tetragonal AlAs2In2Sb (I-4m2, No. 119) by r²SCAN (remark: without LO-TO splitting) -> top zone-centre optical mode 331 cm⁻¹
monoclinic AgAl5 (C2/m, No. 12) by r²SCAN -> ρ_calc 4.127 g/cm3, average nearest-neighbor distance 2.825 Å, a-axis length 4.893 Å, b lattice parameter 8.510 Å, cell parameter along the c axis 4.966 Å, angle between the a and c axes of the conventional cell 109.1 °
tetragonal GeO8Zr3 (I-42m, No. 121), +2.25% shear strain between [001] and [110] by PBEsol -> lowest zone-center optical phonon frequency (negative if imaginary) 135.0 cm⁻¹, orientationally averaged electronic relative permittivity εr,∞ 5.248, directionally averaged long-wavelength refractive index 2.291
tetragonal AlAs2Ga2P (I-4m2, No. 119) by BEEF-vdW -> speed of sound (shear waves, polycrystal) 3.174 km s⁻¹, Debye temperature ΘD from the average sound velocity 368.9 K
tetragonal MoN4Zn3 (I-42m, No. 121) by PET-OMat-S (machine-learned potential) (remark: without LO-TO splitting) -> top zone-centre optical mode 813 cm⁻¹
2H-vanadium disulfide (P63/mmc, No. 194) by HSE06+D3(BJ) (remark: without LO-TO splitting) -> top zone-centre optical mode 493 cm⁻¹ [expt.: VS2 (P-3m1): highest zone-centre phonon 390 cm⁻¹ (powder, 5 K, far-infrared absorption in a CsI pellet)]
tetragonal Cd2Ni2PdZn (I4mm, No. 107) by r²SCAN -> density of states N(E) averaged over approximately EF ± 0.4 eV 0.390 states/eV per atom, highest zone-center phonon frequency of the computed cell 225.1 cm⁻¹, energy relative to the composition-weighted average of PdNi2Zn3 and PdNi2Cd3 in their P4/mmm forms 31.56 meV atom⁻¹
CuNi2Co (P4/mmm) by r²SCAN -> net magnetization 0.82 μ_B/atom
PdPtGe2 (Pmn21) by HSE12s -> density of states N(E) averaged over approximately EF ± 0.4 eV 0.234 states/eV per atom, highest zone-center phonon frequency of the computed cell 251.1 cm⁻¹, energy relative to the composition-weighted average of PtGe and PdGe in their Pnma forms -11.57 meV atom⁻¹
Ta4W4CuRu (Cmmm) by r²SCAN -> ρ_calc 16.68 g/cm3, average nearest-neighbor distance 2.735 Å, a-axis length 4.524 Å, b lattice parameter 15.80 Å, cell parameter along the c axis 4.523 Å, average distance between Ru and its 8 nearest neighbours 2.736 Å
WNbFe (Imma) by HSE06 -> calculated band gap 0.00 eV
tetragonal Pd2SrZr (P4/mmm, No. 123) by PET-OMAD-S (machine-learned potential) -> B0 74 GPa
rhombohedral In2Te (R-3m, No. 166), at 2 GPa by PBEsol -> density of states N(E) averaged over approximately EF ± 0.2 eV 0.349 states/eV per atom
trigonal LiSe2Y (P-3m1, No. 164) by LDA -> mean atomic volume 21.6 Å³/atom
Sr3VPO8 (R3m) by r2SCAN+D3(BJ)-ATM -> calculated lowest direct band-gap energy E_dir 4.324 eV
titanium dioxide(B), +0.75% shear strain between [001] and [010] by LDA+U -> calculated lowest direct band-gap energy E_dir 3.308 eV [expt.: unstrained TiO2 (anatase, I41/amd): smallest direct gap 3.98 eV (experiment quoted from earlier work)]
LaAsO4 (I41/amd) by HSE06 -> calculated band gap 6.16 eV
hexagonal hafnium monosilicide (P63/mmc, No. 194) by r²SCAN -> mean atomic volume 23.8 Å³/atom [expt.: HfSi (Pnma): volume 16.97 Å³/atom (diffraction)]
monoclinic HgTe3Zn2 (C2, No. 5) by PBEsol -> B0 44 GPa
rhombohedral CGaZr2 (R3m, No. 160) by PBEsol (remark: without LO-TO splitting) -> top zone-centre optical mode 588 cm⁻¹
cubic Li2YZr (Fm-3m, No. 225), on the lattice of YZrZn2 by r2SCAN+D3(BJ)-ATM -> density of states N(E) averaged over approximately EF ± 0.2 eV 1.180 states/eV per atom
orthorhombic IrMo2Ni (Pmm2, No. 25) by PBEsol -> B0 301 GPa
monoclinic ordered SnS0.25Se0.5Te0.25 (P2/m, No. 10) by PBEsol -> lowest zone-center optical phonon frequency (negative if imaginary) -56.18 cm⁻¹
PtNi4 (I4/m), -4.5% uniaxial strain along [110], other dimensions held by r²SCAN -> average nearest-neighbor distance 2.416 Å, shortest center-to-vertex distance in the Pt coordination polyhedron 2.462 Å, first-shell Pt bond distance (max.) 2.539 Å
tetragonal AlGeMn2 (I4mm, No. 107) by r²SCAN (remark: doubtful: the cells may be in different spin or electronic states, so their differences needn't come from the stated change) -> formation energy per atom 0.04 eV atom⁻¹
gallium antimonide by vdW-DF2 (remark: without LO-TO splitting) -> top zone-centre optical mode 184 cm⁻¹ [expt.: highest zone-centre phonon 226 cm⁻¹ (by Raman scattering, on a bulk sample)]
Cd2ZnS3 (P3m1) by r²SCAN -> lowest zone-center optical phonon frequency (negative if imaginary) 37.36 cm⁻¹
tetragonal ordered MoGe0.5Si1.5 (P4/mmm, No. 123) by PBEsol -> density of states N(E) averaged over approximately EF ± 0.4 eV 0.152 states/eV per atom, Voigt–Reuss–Hill shear modulus 178.0 GPa, Hill Young's modulus EH 416.0 GPa, elastic constant C11 449.9 GPa, elastic constant C12 64.90 GPa, elastic constant C13 93.72 GPa
YAg2Al (P63/mmc) by r²SCAN -> phonon contribution to the basal-plane electrical resistivity at 300 K 20.60 μΩ·cm, ρc (phonon-limited, 300 K) 45.95 μΩ·cm, total EPC strength λ 0.509, electronic MFP λe (T = 300 K) 5.806 nm
cubic IrW3 (Pm-3n, No. 223) by r2SCAN+SOC -> density of states N(E) averaged over approximately EF ± 0.2 eV 0.948 states/eV per atom
Sc4O (Pm-3m) by HSE06 -> lowest zone-center optical phonon frequency (negative if imaginary) 203.1 cm⁻¹
Pd2AuAgSn (P3m1) by optB88-vdW -> mean atomic volume 19.4 Å³/atom